1. Zr3TiN (R-3m), C substituting for N, 1 in 7: r2SCAN density of states within about 0.4 eV of the Fermi level 0.911 states/eV per atom
2. SiCl2 (Pnma), neutral Li interstitial, 24-atom cell: rVV10 calculated widest gap near the Fermi level 1.889 eV, calculated gap between filled and empty levels 0.000 eV
3. Pt3Cu2In (C2/m), Pd substituting for Pt (next to 6 Cu, 2 In and 4 Pt), 1 in 18: PBEsol density of states within about 0.4 eV of the Fermi level 0.410 states/eV per atom
4. CaMg3Nb2N6 (P1): r2SCAN density 4.055 g/cm³, mean distance to the nearest neighbour 2.028 Å, lattice constant a 5.763 Å, lattice constant b 5.790 Å, lattice constant c 5.856 Å, mean distance from Ca to its 5 nearest neighbours 2.322 Å
5. Sr3Al2Sn4 (C2/m), (010) facet, 6.8 Å film: r2SCAN density of states within about 0.2 eV of the Fermi level 0.385 states/eV per atom
6. GaAl7P8 (P-42m), neutral P vacancy (next to 3 Al and 1 Ga), 64-atom cell, from the pure elements: LDA (remark: doubtful: it includes the strain energy of another functional's geometry) defect formation energy 4.23 eV
7. TaNiGa (P-62m), (10-10) surface, 21.7 Å film: r2SCAN+rVV10 calculated band gap 0.00 eV
8. Ca3Y3AgS8 (R-3m), neutral Ag self-interstitial, 30-atom cell: HSE06 calculated widest gap near the Fermi level 1.020 eV, calculated gap between filled and empty levels 0.000 eV
9. V12Ga3Sn (Pmmm), neutral antisite vanadium on the Ga sublattice (site 1 of 2), 32-atom cell, from the pure elements: LDA (remark: doubtful: it includes the strain energy of another functional's geometry) defect formation energy 0.56 eV
10. VMo3Ga2C2 (P3m1), neutral antisite Ga on the vanadium sublattice, 32-atom cell: r2SCAN density of states within about 0.4 eV of the Fermi level 0.539 states/eV per atom
11. Ge3C2 (Imm2), (110) facet, 8.1 Å film: r2SCAN mean distance to the nearest neighbour 2.018 Å, distance between the film's outermost nuclei 8.197 Å, shortest distance between two atoms 1.908 Å
12. Ca3MgIn4 (P4/mmm), (110) surface, 7.9 Å film: r2SCAN calculated band gap 0.00 eV
13. LaIrAs2, slab model of the (11-20) surface, about 10 Å thick (on the ordered crystal's own axes), with Ce for the outermost La: PBEsol+SOC work function 3.90 eV
14. Ta2Pd9Ni (P4/mmm), neutral Ni monovacancy, 48-atom cell: PBEsol (remark: doubtful) net spin moment of the cell 2.163 μB
15. Ni2Cu7 (P-62m), neutral Cu vacancy (11-fold site), 27-atom cell, Ni-rich: HSE06 (remark: doubtful: it includes the strain energy of another functional's geometry) defect formation energy 0.71 eV
16. V2Mo3 (R-3m), (10-11) facet, 7.2 Å film: PBEsol surface energy 3.45 J/m²
17. MgAg2TiSe4 (I-4): r2SCAN (remark: without LO-TO splitting) top optical phonon 322 cm⁻¹
18. Cs2WO2F4 (C2/m), (010) surface, 9.2 Å film: r2SCAN ionization potential 6.01 eV
19. Heusler TiCu2In, neutral antisite Cu on the Ti sublattice, 32-atom cell: r2SCAN density of states within about 0.4 eV of the Fermi level 0.441 states/eV per atom
20. NbPtAu (Cmcm), (001) facet, 9.2 Å film: MS1 work function 4.85 eV
21. layered perovskite SRO214 (I4/mmm), (001) facet, 12.7 Å film: vdW-DF-cx density of states within about 0.2 eV of the Fermi level 0.516 states/eV per atom
22. Ga16BiSe15 (P3m1): r2SCAN+D3(BJ) lattice constant a 7.544 Å, lattice constant c 16.23 Å
23. Zr3NbO (R-3m), N substitutional on O, 1 in 7: PBEsol substitution energy 1.54 eV
24. LiBa2PtO6 (Fm-3m): r2SCAN density of states within about 0.4 eV of the Fermi level 0.710 states/eV per atom
25. SrMgH4 (Cmc21), (010) facet, 19.9 Å film: r2SCAN electron affinity 1.80 eV
26. Ba2CaMgPt4Ga4 (C2/m): PBEsol density of states within about 0.4 eV of the Fermi level 0.517 states/eV per atom, energy of mixing from BaCaPt2Ga2 and BaMgPt2Ga2 in the P-3m1 structure 8.745 meV/atom
27. Al4SeS3Te2 (Cm): r2SCAN (remark: doubtful) mean electron mass 0.50 electron masses
28. Fe2Ni3Cu (P4/mmm), (110) surface, 5.3 Å film: HSE06 net moment 1.51 μB per atom
29. Ba4Bi2S (C2/m), (001) facet, 8.4 Å film: HSE06 surface energy 0.38 J/m²
30. palmierite-type barium orthovanadate, Mg substitutional on vanadium, 1 in 4: PBEsol calculated widest gap near the Fermi level 2.616 eV, calculated gap between filled and empty levels 0.000 eV [experiment: undoped Ba3V2O8 (R-3m): band gap 3.8 eV (powder, diffuse reflectance)]
31. Zr5Ti5Ge6 (Amm2), neutral antisite Ge on the Ti sublattice (8-fold site), 32-atom cell, from the pure elements: HSE06 (remark: doubtful: it includes the strain energy of another functional's geometry) defect formation energy 2.20 eV
32. ZrNbNiP (P21/m), neutral antisite Ni on the Zr sublattice, 32-atom cell, from the pure elements: BEEF-vdW (remark: doubtful: it includes the strain energy of another functional's geometry) defect formation energy 2.33 eV